* KLuS2 (R-3m), (11-20) surface, 8.0 Å film: HSE06@PBE calculated smallest direct gap 3.655 eV
* BN (P-6m2): DFT (LDA) calculated smallest direct gap 4.335 eV [measured: BN (hexagonal layered, P63/mmc): smallest direct gap = 6.36 eV (film, 300 K, photocurrent excitation spectroscopy)]
* indium phosphide InP, (110) surface, d_slab = 6.2 Å: HSE06@PBE calculated smallest direct gap 1.745 eV [measured: bulk InP (cubic (-43m), F-43m): band gap = 1.35 eV]
* Cs2PtBr6, (110) film, about 8 Å thick: r²SCAN+rVV10 calculated smallest direct gap 1.847 eV
* AlH3 (Pnnm), (010) surface, 3.7 Å film: DFT (LDA) calculated smallest direct gap 3.075 eV [measured: bulk AlH3 (R-3c): optical gap = 3.72 eV (powder, UV-vis diffuse reflectance absorption edge)]
* calcium cadmium arsenide CaCd₂As₂ (P3̄m1), (112̄0) surface, d_slab = 6.7 Å: DFT (PBE) calculated smallest direct gap 0.192 eV
* gallium antimonide GaSb, (110) surface, d_slab = 8.8 Å: DFT (PBE) calculated smallest direct gap 0.843 eV [measured: bulk GaSb (F-43m): band gap = 0.67 eV]
* bulk Janus 3R-MoSSe, free-standing 2D crystal, 1-layer slab: PBE+D3(BJ) calculated smallest direct gap 1.677 eV